* zincblende MgTe, (111) plane strained biaxially by -3%: WC elastic strain energy 11.85 meV/atom, average in-plane stress (tensile positive) -1.925 GPa
* YCoIn2 in Cmcm: GGA-PBEsol transverse sound velocity v_t of the polycrystalline aggregate 2.120 km/s, θ_D from elastic constants 261.2 K
* InNaSeTe in R3m, rhombohedral: SCAN0 computed band-gap energy 2.16 eV
* ordered Mg0.5Hg0.5Se in I-42d, tetragonal: BEEF-vdW formation energy from the elements -0.67 eV per atom
* Pt2Si (platinum silicide) in I4/mmm, tetragonal, -1% uniaxial strain parallel to [001]: r2SCAN meta-GGA lowest zone-center optical phonon frequency (negative if imaginary) 142.8 cm-1, e-ph resistivity at 300 K (I ∥ ab) 4.783 micro-ohm cm, phonon-limited electrical resistivity ρ_c at 300 K 3.492 micro-ohm cm, EPC constant λ 0.278, electron MFP at 300 K 35.99 nm [measured: Pt2Si (I4/mmm): resistivity 35.2 μΩ cm (film, 295 K, four-point probe)]
* In4NPAs2 in P3m1, trigonal, (10-10) plane strained biaxially by +3%: r²SCAN+SOC electronic density of states near the Fermi level (within about 0.2 eV) 0.089 states/eV per atom, elastic strain energy 15.85 meV/atom, average in-plane stress (tensile positive) 3.405 GPa
* Al3GaAs2Sb2 in P3m1, trigonal, +1.12% [0001]/[11-20] shear strain: HSE06 hybrid DFT computed band-gap energy 0.42 eV
* LaInTe (lanthanum indium telluride) in P4/nmm, tetragonal: PET-OMat-S (machine-learned potential) compression modulus 42 GPa
* SrCu2O2 (strontium copper oxide) in I4_1/amd, tetragonal: r2SCAN meta-GGA formation energy from the elements -1.55 eV per atom
* NbCdBr4 (niobium cadmium bromide) in C2/m, monoclinic, using the NbCdI4 cell parameters: LAK electronic density of states near the Fermi level (within about 0.2 eV) 0.770 states/eV per atom
* YCuOS in R-3m: r2SCAN meta-GGA computed direct gap E_g,dir 2.122 eV
* LiIrBi2O6 (lithium iridium bismuth oxide) in R3, rhombohedral, (11-20) plane strained biaxially by -1.2%: PET-OMat-S (machine-learned potential) (remark: without LO-TO splitting) maximum zone-center phonon frequency (no LO-TO splitting) 606 cm-1
* Cu2CdTiS4 (copper cadmium titanium sulfide) in I-42m, tetragonal: HSE06 hybrid DFT formation energy from the elements -0.86 eV per atom
* tetragonal GaMn3, -1% uniaxial strain parallel to [001]: r²SCAN+rVV10 net magnetic moment μ 0.49 μB/atom [measured: unstrained GaMn3 (D022, I4/mmm): saturation moment per atom 0.26 μB]
* ScPS2 in Cm, monoclinic: r2SCAN meta-GGA computed band-gap energy 1.30 eV
* intermetallic Ru2PtAl3 in Cmmm, orthorhombic: r2SCAN meta-GGA atomic volume 13.5 A^3/atom